| crystal | space group | system | theory | remark | theoretical band gap [eV] | experiment |
|---|---|---|---|---|---|---|
| Li₂In₂SiS₆ | Cc | - | B3LYP | - | 3.48 | band gap 3.61 eV (powder) |
| AgAlTe2 | I-42d | on the r2SCAN+rVV10 structure | an optimally tuned hybrid with spin-orbit coupling | - | 2.34 | band gap 2.27 eV (300 K, room-temperature measurement quoted from Tell et al.) |
| CsVO3 | Pbcm | - | HSE06+D3 | - | 4.87 | optical gap 3.37 eV (powder, indirect, Tauc plot) |
| BaHgSe₂ | Pmc2₁ | - | optB86b-vdW | - | 0.84 | band gap 1.56 eV (optical diffuse reflectance spectroscopy) |
| LaCuOSe | P4/nmm | r2SCAN-optimized structure | DD-RSH-CAM with spin-orbit coupling | - | 3.19 | band gap 2.82 eV (tetragonal, direct) |
| h-HoMnO₃ | - | - | r2SCAN0 | 4f levels left out | 3.79 | optical gap 1.35 eV (powder, absorption edge) |
| sulvanite Cu₃VS₄ | P4̄3m | r2SCAN-optimized structure | HSE06 with spin-orbit coupling | - | 2.01 | optical gap 1.3 eV (at an unstated temperature, by infrared absorption) |
| antifluorite Mg2Ge | Fm-3m | - | revPBE | - | 0.20 | band gap 0.57 eV |
| kesterite Cu₂ZnGeS₄ | - | - | SCAN | - | 0.88 | band gap 2.07 eV (300 K, optical transmission) |
| Ga₄SnSe₇ | Pc | r2SCAN+rVV10 optimized structure | HISS | - | 2.94 | band gap 2.55 eV |
| Tl₃TaS₄ | I4̄3m | r2SCAN+rVV10 optimized structure | B3LYP | - | 3.65 | band gap 2.6 eV |
| half-Heusler HfPdSn | F-43m | - | B3LYP | - | 1.05 | - |
| spinel LiTi2O4 | Fd-3m | - | r2SCAN0 | - | 2.07 | - |
| orthorhombic Bi₂S₃ | - | r2SCAN+rVV10 optimized structure | HISS | - | 2.23 | band gap 1.3 eV (orthorhombic) |
| SbTeI | C2/m | r2SCAN+rVV10 optimized structure | GLLB-SC | - | 1.25 | SbTeI (phase not stated): optical gap 1.25 eV (along c, E parallel to c) |
| Pb5Ge3O11 | P3 | - | r2SCANh | - | 3.51 | band gap 3.2 eV (single crystal, approximate) |